When a Zn₀.₈₁₂₅Mg₀.₁₈₇₅O/ZnO heterostructure grown on GaN(10−10) is calculated with HSE06+SOC, the conduction-band offset (ZnO minus Zn0.8125Mg0.1875O) is -0.233 eV, the calculated energy gap of Zn0.8125Mg0.1875O is 2.85 eV and the calculated energy gap of ZnO is 2.47 eV.

When B3 AlSb(110) on top of orthorhombic CaTiO₃(001), fit 2 is calculated with r2SCAN+rVV10 with HSE06 band edges, the valence-band offset (AlSb minus CaTiO₃) is 3.62 eV and the conduction-band offset (AlSb minus CaTiO₃) is 1.25 eV.

When the Ti(0001)–orthorhombic perovskite-structured LaScO₃(001) interface is calculated with r2SCAN+rVV10, the equilibrium interface separation d_eq is 1.25 Å.

As measured, MgSiAs2 (I-42d) has a band gap of 1.83 eV and an optical gap of 1.83 eV (at an unstated temperature). We ran DFT-HSE06 on chalcopyrite MgSiAs2 [I-42d] and found that its calculated E_g^dir is 1.81 eV and its calculated band gap in the presence of spin-orbit coupling is 1.76 eV.

We ran r2SCAN+rVV10 on α-Co₂Si(001)/orthorhombic ScSi(010) and found that its interface separation energy is 3.60 J/m^2, its shortest film–substrate distance is 2.23 Å and its ΔΦ (Co₂Si relative to ScSi) is 2.10 eV.

We ran r2SCAN with HSE06 band edges on the InTi/ZrO₂ interface (remark: a learned potential made the glass; doubtful) and found that its hole barrier height is 4.15 eV.

When a hexagonal Co(0001)/rhombohedral SmSI(0001) Schottky contact is calculated with r2SCAN+rVV10 with HSE06 band edges (remark: this method failed a lab check: a barrier's change between two metals on one substrate; 4f levels left out), the electron barrier height is 0.413 eV and the hole barrier height is 2.76 eV.

When C2/m SrBi2O4(100) on Pm-3m CsPbBr3(100), fit 2 is calculated with r2SCAN+rVV10, the interface separation energy is 0.314 J/m^2, the shortest film–substrate distance is 2.47 Å and the interface dipole is -0.893 eV.